Calculated properties

[r2SCAN+rVV10] silver manganese selenide AgMn2Se3 in No. 9: ρ = 5.08 g/cm³, ΔE vs. competing phases = 83 meV per atom, E_coh per atom = 3.62 eV/atom, density of states at the Fermi level = 0.35 per eV per atom
[r²SCAN] scandium ruthenium rhodium antimonide ScRuRhSb in No. 216: ρ = 9.41 g/cm³, E_coh per atom = 5.28 eV/atom, density of states at the Fermi level = 0.39 per eV per atom
[r²SCAN] LiCu(BF4)F2 in No. 40: volume = 15.0 Å³/atom
[r2SCAN+U] barium chromium tungsten oxide Ba2CrWO6 in No. 139: ρ = 7.77 g/cm³, ΔE vs. competing phases = 34 meV per atom
[r²SCAN] KTaN2 in P4/nmm: volume = 16.9 Å³/atom
[PBE] Li3Bi intermetallic in No. 223: ΔH_f = -0.53 eV/atom; vs measured: Li3Bi (Fm-3m): formation enthalpy = -232.3 kJ/mol
[PBE] LuNi5 intermetallic in No. 191: volume = 13.4 Å³/atom; vs measured: volume = 13.39 Å³/atom (diffraction)
[HSE06+D3] BaSiOTeSe in No. 33: net magnetic moment μ = 0.00 μB/atom